RhAsSe [P2_13, no. 198]
functional: DFT (PBEsol)
atomic volume: 17 Å^3/atom

Li4OBr2 [I4/mmm, no. 139]
functional: DFT (PBEsol)
atomic volume: 15 Å^3/atom

Ce3CoSn [Pm-3m, no. 221]
functional: mBEEF
remark: doubtful
atomic volume: 27 Å^3/atom

Lu2ZrInO [P4/mmm, no. 123]
functional: MACE-MPA-0 (machine-learned potential)
atomic volume: 20 Å^3/atom

trigonal BaSi2
functional: r2SCAN meta-GGA
atomic volume: 26 Å^3/atom
experiment: volume 25.20 Å³/atom (diffraction)

LaCeNi2O6 [R32, no. 155]
functional: PET-OMat-S (machine-learned potential)
atomic volume: 12 Å^3/atom

TiMnIrSn [F-43m]
functional: MACE-MPA-0 (machine-learned potential)
atomic volume: 16 Å^3/atom

Mo3Ag [Cmmm, no. 65]
functional: SCAN
atomic volume: 16 Å^3/atom